Calculated properties

r2SCAN+SOC gives As3 Ga2 In2 Sb1 in R3m (remark: doubtful: it includes the strain energy of another functional's geometry) a formation energy of -0.3 eV/atom.

PBEsol gives InGaAsSb in R3m (on the lattice of InGaPSb) a mean distance to the closest neighbouring atom of 2.505 angstrom and an average As-site bond length (4 nearest neighbors) of 2.551 angstrom.

PET-OMat-S (machine-learned potential) predicts that alpha-tungsten carbide (-0.5% (0001) biaxial strain) (remark: without LO-TO splitting) has an ω_max(Γ) of 619 cm^-1.

HSE03 gives Pt1 S4 Zr1 in P2/m (uniaxial [010] strain of +1.5%) a calculated energy gap of 1.0 eV.

PBEsol gives C1 Cr1 N1 Ti1 in Pmmm (+3% [010]/[001] shear strain) a mean distance to the closest neighbouring atom of 2.065 angstrom, a smallest first-neighbour distance of chromium of 2.065 angstrom and a longest center-to-vertex distance in the Cr coordination polyhedron of 2.103 angstrom.

PBEsol gives a sheet of AuBr (remark: without LO-TO splitting) an ω_max(Γ) of 244 cm^-1.

PET-OMAD-S+D3(BJ) (machine-learned potential) gives Bi1 Li2 Nb1 O6 in R3̄ a cell volume per atom of 11 Å3/atom.

PBE+D3(BJ) gives S1 Sb4 Se2 Te3 in Cm (+1% (001) biaxial strain) a strain-induced change in total energy of 1.077 meV atom⁻¹ and a direction-averaged in-plane stress σ_ip (positive for tension) of 0.627 GPa.

PBE gives Ge1 N2 O1 Si1 in Cm a conduction-band effective mass of 0.45 m_e.

TASK predicts that SrGa2As2 in P21/c (remark: doubtful) has a conduction-band effective mass of 0.42 m_e.

r²SCAN predicts that Ba6 Cr4 O15 Y2 in C2 has a magnetic moment of 0.0 Bohr magnetons per atom.

HSE06 gives WMo2Si6 in C222 (-3% uniaxial strain along [010]) a calculated min. direct gap of 1.054 eV.

PBEsol gives PtCd2Zn in P4/mmm (+2% uniaxial strain along [001], other dimensions held) a mean distance to the closest neighbouring atom of 2.848 angstrom, a smallest first-neighbour distance of platinum of 2.843 angstrom and a longest center-to-vertex distance in the Pt coordination polyhedron of 2.887 angstrom.

PBE gives a sheet of Bi1 Sb1 Se3 (uniaxial ε = +1% along the shortest lattice translation) a calculated energy gap of 0.6 eV.

PET-OMAD-S (machine-learned potential) predicts that Mg2GaVP4 in I-4 (+2% biaxial strain in the (100) plane) (remark: without LO-TO splitting) has an ω_max(Γ) of 413 cm^-1.

PBEsol predicts that In1 N8 Sc6 Y1 in C2/m (-1.5% (001) biaxial strain) has a cell volume per atom of 12 Å3/atom.

PBE predicts that Co2 Ge1 La1 Si1 in P4/nmm has a maximum spin magnetic moment on a single atom of 0.380 μB.

HSE06@PBE predicts that LN in C2/m has a calculated energy gap of 5.6 eV. Measurements on LiNbO3 (R3c) find an optical gap of 3.81 eV (optical absorption).

GW (G0W0@LDA) predicts that zinc blende indium(III) phosphide has a calculated min. direct gap of 1.236 eV. As measured, it has a band gap of 1.35 eV (cubic (-43m)).

PBEsol predicts that Al3 Ga3 In2 N8 in Pm (-3% equibiaxial strain in (001), other strain components zero) has a conduction-band effective mass of 0.21 m_e.

PBE gives Ge1 Si1 Ti2 in Pmmm (+2% (001) biaxial strain) a calculated energy gap of 0.0 eV.

rVV10 gives Ge1 Pb4 Sn3 in P2 a cell volume per atom of 39 Å3/atom.

PBE gives Mg3 Se4 Zn1 in Cm a cell volume per atom of 26 Å3/atom.

PBEsol gives Al4 Co1 Ni2 Ti1 in Pmmm a cell volume per atom of 13 Å3/atom.

r²SCAN gives Hf1 K1 La1 O6 Ti1 in F4̄3m (remark: doubtful) a harmonic mean of the directional hole effective masses of 1.310 m_e.

PBE+D3(BJ) predicts that Zr5S9Se in P3m1 (on the lattice of Sn5S9Se) has a mean distance to the closest neighbouring atom of 2.575 angstrom and an average Zr-site bond length (6 nearest neighbors) of 2.580 angstrom.

HSE06@PBE gives Mg1 O2 Zn1 in I4̄2d (+0.5% (100) biaxial strain) a calculated min. direct gap of 3.786 eV. In experiments on Mg1 O2 Zn1 (alloy, P63mc), the band gap is 4.5 eV (film).

GFN1-xTB (tight binding) gives Sn3Ge3Si2 in P3m1 (at 1.5 GPa) a cell volume per atom of 26 Å3/atom.

MACE-MPA-0+D3(BJ) (machine-learned potential) predicts that Al3 O6 Sc1 in Cm has a bulk modulus of 184 GPa.

PBEsol gives copper(II) oxide in P4₂/mnm a density of 5.662 g/cc, a mean distance to the closest neighbouring atom of 1.898 angstrom, a unit cell dimension a of 5.593 angstrom, a length of lattice vector c of 2.983 angstrom and an average Cu-site bond length (4 nearest neighbors) of 1.932 angstrom. When CuO (C2/c) is measured, the density is 6.4 g/cm³ (293 to 298 K).

PBEsol predicts that Bi1 In1 Pd2 in Pmn2₁ has a formation energy of -0.4 eV/atom.

PET-OMAD-S (machine-learned potential) predicts that B2 LaMg in Pm3̄m (remark: without LO-TO splitting) has an ω_max(Γ) of 192 cm^-1.